First-principles data

## cuprous chromite (C2/m, monoclinic), at 5 GPa
mBJ results
maximum local spin moment: 2.700 μ_B
experimental value: CuCrO2 (R-3m): ordered moment 2.8 μB (for Cr, give or take 0.2, the largest moment of an elliptical helix, at 5 K, by neutron diffraction, on a single crystal)

## beta-H₂NiO₂
LDA+U results
maximum local spin moment: 1.769 μ_B
experimental value: ordered moment 2 μB (beta, brucite type, powder, for Ni, neutron diffraction)

## VSe (Cmcm)
r²SCAN results
maximum local spin moment: 2.390 μ_B

## Na4CrPtF12 (R-3m)
GGA-PBE results
maximum local spin moment: 1.603 μ_B

## KCdVF₇ (Cmcm, orthorhombic)
PBE+U results
maximum local spin moment: 1.010 μ_B

## Sr₆V₃MnO₁₄ (Amm2, orthorhombic)
PBE+U results
maximum local spin moment: 3.800 μ_B

## Li₂CoCl₄ (Cmmm, orthorhombic), under biaxial strain of -3% in the (001) plane
GGA-PBE results
maximum local spin moment: 2.510 μ_B
strain-induced change in total energy: 6.451 meV/atom
⟨σ∥⟩ (tension positive): -1.736 GPa
experimental value: Li2CoCl4 (Cmmm): ordered moment 2.19 μB (for Co, in a crystal that orders only below 7 K, at 3.5 K, by neutron diffraction, on a powder)

## LiFeF₄ (I4₁/amd, tetragonal), at 2.5 GPa
GGA-PBE results
remark: not the ground state
maximum local spin moment: 3.816 μ_B

## Na2MnF4 (I4/mmm)
r2SCAN+rVV10 results
maximum local spin moment: 4.559 μ_B

## Sr₃FeSn₂Sb (Cmce, orthorhombic)
GGA-PBE results
maximum local spin moment: 2.480 μ_B

## FeNiO₃ (R3̄, rhombohedral), under biaxial strain of +2% in the (101̄0) plane
GGA-PBE results
maximum local spin moment: 2.874 μ_B
⟨σ∥⟩ (tension positive): 2.179 GPa

## G-phase Sc₆Ni₁₆Si₇
GGA-PBE results
maximum local spin moment: 0.000 μ_B

## BaScCoF7 (C2/c)
PBE+U results
maximum local spin moment: 2.780 μ_B

## cesium titanium trichloride (P6₃/mmc, hexagonal), under biaxial strain of -1% in the (0001) plane
GGA-PBE results
remark: doubtful: the k-mesh, or the interpolation on it, may be too coarse
maximum local spin moment: 0.895 μ_B

## SrCoTeO2 (P4/mmm)
GGA-PBE results
maximum local spin moment: 1.993 μ_B

## MnTiO3 (R3c)
WC results
maximum local spin moment: 4.052 μ_B
experimental value: ordered moment 3.9 μB (for Mn, at 2 K, by neutron diffraction)

## spinel MnRh₂O₄, under biaxial strain of -2.4% in the (001) plane
GGA-PBEsol results
maximum local spin moment: 4.138 μ_B
⟨σ∥⟩ (tension positive): -4.928 GPa

## Y4Fe16B3C (P-6m2)
GGA-PBE results
maximum local spin moment: 2.520 μ_B

## SiVN₂F₂ (Pm, monoclinic)
HSE03 results
maximum local spin moment: 0.744 μ_B

## GdLaAg4Sn4 (P4mm)
GGA-PBEsol results
maximum local spin moment: 6.748 μ_B

## ZnCr₂Se₄ (Fd3̄m, cubic)
HSEsol results
maximum local spin moment: 3.213 μ_B
experimental value: ordered moment 3 μB (for Cr, 4.2 K)

## MnSnSe₃ (R3, rhombohedral), under uniaxial strain of +2% in the [0001] direction
HSE06 results
maximum local spin moment: 4.412 μ_B

## Gd₃MnFeC₆ (P6₃/m, hexagonal)
PBE+U results
maximum local spin moment: 6.900 μ_B

## Ce₂SnS₅ (Pbam, orthorhombic)
GGA-PBE results
maximum local spin moment: 0.690 μ_B
experimental value: ordered moment 1.15 μB (for Ce, in the basal plane, 1.8 K, SQUID magnetometry)